DFT results

With PET-OMat-S (machine-learned potential), we obtain for Mg$_{3}$ZnO$_{4}$ [Pmm2] (ε$_{biax}$ = +1.5% in the (010) plane) a V/N of 11.7 A^3/atom.
With GGA-PBEsol, we obtain for TiTaNbN$_{3}$ [P3m1] (at p = 10 GPa) a N(E) within ~0.2 eV of E$_{F}$ of 0.397 states/eV per atom.
Calculations on gallium antimonide [P4/mmm] with SCAN yield a N(E) within ~0.2 eV of E$_{F}$ of 0.503 states/eV per atom and an average Fermi velocity of 10.15 10⁵ m/s.
With PET-MAD-S 1.6+D3(BJ) (machine-learned potential), we obtain for spinel ZnCo$_{2}$S$_{4}$ (under uniaxial strain of +2% in the [001] direction) a V/N of 15.5 A^3/atom.
Calculations on diamond (carbon) with GW (G0W0 from LDA) yield a calculated smallest direct gap of 7.423 eV. In experiments on it, the smallest direct gap is 7.3 eV (diamond, Γ25'v to Γ15c).
With GGA-PBEsol, we obtain for wurtzite indium antimonide [P6$_{3}$mc] a bulk modulus of 43 GPa. Experiment gives InSb (zincblende, F-43m) a bulk modulus of 47 GPa.
Calculations on HgZn3S2Se2 [Amm2] (-1% biaxial strain in the (010) plane) with WC yield a hole conductivity effective mass (directional harmonic mean) of 0.213 m_e, a total energy per atom referenced to zero strain of 1.497 meV per atom and a ⟨σ$_{∥}$⟩ (tension positive) of -1.038 GPa.
Calculations on Fe$_{3}$Rh$_{4}$In [Pmmm] with MACE-MPA-0 (machine-learned potential) yield a bulk modulus of 190 GPa.
With HSE, we obtain for 1T-HfSe2 [P-3m1] (+1.5% biaxial strain in the (0001) plane) a calculated band gap E$_{g}$ of 0.97 eV. Measurements on unstrained HfSe2 (CdI2-type layered hexagonal, P-3m1) find a band gap of 1.22 eV (single crystal, 300 K, optical absorption).
Calculations on W$_{2}$MoGe$_{3}$Si$_{3}$ [I4mm] (ε$_{biax}$ = +1% in the (001) plane) with GGA-PBEsol (remark: doubtful: the average over energy may be far from the value at the Fermi level itself, and can even change the other way) yield a N(E) within ~0.2 eV of E$_{F}$ of 0.162 states/eV per atom.
With GGA-PBE, we obtain for cadmium metasilicate [Pmn2$_{1}$] a ρ$_{calc}$ of 3.841 g cm⁻³, an avg. NN distance r$_{NN}$ of 1.714 Å, a unit-cell parameter a of 2.980 Å, a lattice parameter b of 5.243 Å, a unit-cell edge length c of 10.43 Å and a mean Cd-site bond distance (CN = 4) of 2.184 Å. In experiments on CdSiO3 (P21/c), the density is 5100 kg/m³.
Calculations on CsKGe$_{2}$Cl$_{6}$ [P4/mmm] with GGA-PBE yield a calculated band gap E$_{g}$ of 0.61 eV.
With GGA-PBEsol, we obtain for ScInN2 [P4/mmm] (-0.5% uniaxial strain along [100]) a unit-cell edge length c of 4.616 Å, a ρ$_{calc}$ of 6.547 g cm⁻³, an avg. NN distance r$_{NN}$ of 2.272 Å, a shortest N–X distance (X in the first shell) of 2.272 Å, a distance from nitrogen to the furthest atom in its first coordination sphere of 2.308 Å and a mean lateral strain ε$_{lat}$ of 0.118 %.
With mBJ, we obtain for Ag$_{2}$GaAlO$_{4}$ [C2/m] (at p = 10 GPa) a calculated band gap E$_{g}$ of 1.92 eV.
With HSE, we obtain for SbNbS$_{4}$ [P$\bar{6}$m2] a calculated band gap E$_{g}$ of 0.00 eV.
With rev-vdW-DF2, we obtain for Ti$_{2}$SbAsTe$_{5}$ [P3m1] a N(E) within ~0.2 eV of E$_{F}$ of 0.797 states/eV per atom.
With LAK, we obtain for diamond-structure lead [Fd$\bar{3}$m] (remark: without LO-TO splitting) a highest Γ-point phonon frequency of 97 cm-1.
With rVV10, we obtain for ScBN$_{2}$ [P$\bar{6}$m2] a ρ$_{calc}$ of 2.347 g cm⁻³, an avg. NN distance r$_{NN}$ of 1.841 Å, a unit-cell parameter a of 3.188 Å and a mean Sc-site bond distance (CN = 3) of 1.841 Å.
With GGA-PBE, we obtain for SrCaCu$_{2}$O$_{4}$ [P4/mmm] a V/N of 12.9 A^3/atom.
With GLLB-SC, we obtain for Cd$_{3}$ZnSSe$_{3}$ [Cm] (ε$_{biax}$ = +3% in the (001) plane) a hole conductivity effective mass (directional harmonic mean) of 0.344 m_e.
With LDA, we obtain for BeCdSSe [R3m] a V/N of 20.0 A^3/atom.
Calculations on Ca$_{3}$ZnF$_{8}$ [Cmmm] (ε$_{biax}$ = -1.2% in the (100) plane) with GGA-PBEsol yield a total energy per atom referenced to zero strain of 2.881 meV per atom and a ⟨σ$_{∥}$⟩ (tension positive) of -2.296 GPa.
Calculations on PtCoAl2 [Fm-3m] with r²SCAN yield a V/N of 13.2 A^3/atom.
Calculations on Zn$_{2}$SSe [P3m1] (+4.5% strain along [11$\bar{2}$0], no Poisson relaxation) with GGA-PBE yield an avg. NN distance r$_{NN}$ of 2.410 Å, a shortest S–X distance (X in the first shell) of 2.378 Å and a distance from sulfur to the furthest atom in its first coordination sphere of 2.449 Å.
With GGA-PBE, we obtain for KLaTi$_{2}$O$_{6}$ [I$\bar{4}$2m] (ε$_{biax}$ = +1.6% in the (001) plane) an out-of-plane strain ε$_{⊥}$ for the (001) orientation of -1.147 %.
With PBE+D3(BJ)+SOC, we obtain for Ca$_{2}$AuAs [Fm$\bar{3}$m] (ε$_{biax}$ = +1.5% in the (110) plane) a calculated band gap E$_{g}$ of 0.00 eV.
Calculations on Al$_{3}$PAs$_{2}$ [Cmc2$_{1}$] with GFN1-xTB (tight binding) yield a lowest zone-centre optic mode frequency (negative when imaginary) of 55.90 cm-1.
With PW91, we obtain for RbLaCuO3 [Imm2] (at 2 GPa) a V/N of 15.6 A^3/atom.
Calculations on Cd$_{3}$SeTe$_{2}$ [P3m1] with HSE06@PBE yield a calculated smallest direct gap of 0.921 eV.
With Stillinger-Weber (force field), we obtain for Hg$_{3}$Zn$_{3}$SeTe$_{5}$ [P3m1] a second-order elastic constant C$_{44}$ of 15.83 GPa, a VRH Poisson's ratio of 0.341, a longitudinal wave velocity of the polycrystalline aggregate of 3.200 km/s, a polycrystalline shear wave velocity of 1.573 km/s and a Debye characteristic temperature from elastic data of 169.6 K.
Calculations on VBr2 [P-3m1] (on the lattice of VI2) with PET-OMat-S+D3(BJ) (machine-learned potential) yield a second-order elastic constant C$_{44}$ of 4.93 GPa and a VRH Poisson's ratio of 0.052.
Calculations on CrFePtNi [P4mm] with GGA-PBEsol yield a net magnetic moment μ of 0.87 μB/atom.